PbPt₂SnTi₂ [#115] | r²SCAN+rVV10 | volume: 20 Å³ per atom
AsGe₂S₂ [#12] | vdW-DF-cx | volume: 22 Å³ per atom
AgAs₁₅Ga₁₅I [#156] | r²SCANh | volume: 23 Å³ per atom
HfN₁₁Y₈ [#99] | r²SCAN | volume: 15 Å³ per atom
O₇Pa₂Sr₂ [#4] | r²SCAN | volume: 17 Å³ per atom
Ag₂₃As₇BInS₃₂ [#8] | HSE | volume: 23 Å³ per atom
Au₂CsLaSb₂ [#194] | r²SCAN | volume: 32 Å³ per atom
γ-CuMoO₄ | r²SCAN+U | volume: 13 Å³ per atom [measured: volume 12.68 Å³/atom (diffraction)]
C₃Ga₄ [#166] | r²SCAN | volume: 12 Å³ per atom
SmFe2Si2 [I4/mmm] | r²SCAN | volume: 16 Å³ per atom
Lu3V8SiO24 [P1] | HSE | volume: 11 Å³ per atom
P₃RbSnTh [#63] | r²SCAN+rVV10 | volume: 30 Å³ per atom